Computed values

Crystal & Space group & System & expt. & Theory & Remark & Theoretical bandgap [eV] \\
\hline
TiMo2S8 & P-3m1 & at 3 GPa & - & HSE06+D3(BJ) & doubtful: the cell's symmetry or starting geometry may have kept it from a lower structure & 0.00 \\
VNi2S6 & C2/m & - & - & r2SCAN+rVV10 & - & 0.00 \\
chalcopyrite copper aluminum disulfide & - & biaxially strained by +1% in the (001) plane & unstrained CuAlS2 (I-42d): band gap 3.5 eV (optical absorption and thermoreflectance) & WC & - & 1.95 \\
MgLa2Zn3 & P4/mmm & +4.5% shear strain between [110] and [001] & - & DFT-HSE06 & - & 0.00 \\
ZrOsCoGa & F$\bar{4}$3m & - & - & DFT-HSE06 & doubtful & 0.59 \\
K$_{2}$PtI$_{3}$Br & Amm2 & - & - & DFT-r2SCAN & - & 1.37 \\
TiNb$_{2}$WCo$_{2}$ & I4mm & - & - & DFT-r2SCAN & - & 0.00 \\
MgTiPt4Ga2 & Amm2 & on the lattice of MgScPt4Ga2 & - & DFT-r2SCAN & - & 0.00 \\
In$_{4}$SeS$_{3}$ & Cm & - & - & MGGAC & - & 1.64 \\
Sn$_{2}$BiScSe$_{2}$S$_{3}$ & Cm & - & - & DFT-HSE06 & - & 0.99 \\
SnSbSe2 & P21/m & -1% biaxial strain in the (001) plane & - & DFT-HSE06 & - & 0.00 \\
Ti4AuAl3 & P4/mmm & on the lattice of Ti4AuIn3 & - & DFT-r2SCAN & - & 0.00 \\